Calculated properties

* rhombohedral Fe1 Ni3 (R$\bar{3}$m): DFT-PBEsol average volume per atom 10.5 Å³ per atom; vs measured: Fe1 Ni3 (Pm-3m): volume 11.14 Å³/atom (diffraction)
* hexagonal N3 Nb1 Ta2 (P$\bar{6}$), (10$\bar{1}$0) plane strained biaxially by -1%: DFT-PBE average volume per atom 11.4 Å³ per atom
* monoclinic Ca1 Cd1 Mg2 S4 (Cm): DFT-PBEsol average volume per atom 24.9 Å³ per atom
* rhombohedral Al5 As2 P1 Sb2 (R3m): DFT-PBEsol average volume per atom 24.7 Å³ per atom
* monoclinic Al1 Cs2 Ga1 S4 (C2), (001) plane strained biaxially by -2.4%: rev-vdW-DF2 average volume per atom 29.6 Å³ per atom
* trigonal Fe1 Ni1 Pt1 (P3m1): MACE-MPA-0 (machine-learned potential) average volume per atom 13.2 Å³ per atom
* HfGeO4 (I41md): DFT (r2SCAN) average volume per atom 11.0 Å³ per atom; vs measured: HfGeO4 (I41/a): volume 10.34 Å³/atom (diffraction)
* tetragonal Al4 Cu1 Rh1 (I422), uniaxial [110] strain of +1%: DFT-PBE average volume per atom 15.4 Å³ per atom
* rhombohedral As2 Ga8 P5 Sb1 (R3m): vdW-DF-C09 average volume per atom 22.3 Å³ per atom
* monoclinic C1 Se1 Te3 (Cm): rev-vdW-DF2 average volume per atom 25.6 Å³ per atom
* LaBi3O8 (Cm): DFT (r2SCAN) average volume per atom 14.9 Å³ per atom
* monoclinic ordered CoGe$_{0.5}$Si$_{0.5}$ (P2$_1$), uniaxial [100] strain of -0.75%: DFT-PBEsol average volume per atom 11.2 Å³ per atom